First-principles data

η-Ni3Ti (space group P63/mmc, hexagonal)
functional: RPBE
V/N: 12 A^3/atom
expt.: volume = 11.67 Å³/atom (diffraction)

Ag5IO6 (space group R-3c)
functional: PBE0
ΔH_f: -0.2 eV per atom

beta-tungsten oxide (W10O29)
functional: SCAN
V/N: 14 A^3/atom
expt.: volume = 13.67 Å³/atom (diffraction)

trigonal Bi4GeTe7 (space group P-3m1, trigonal), on the r2SCAN+rVV10 structure
functional: evGW0
calculated bandgap: 1.0 eV
expt.: band gap = 0.22 eV (0 K)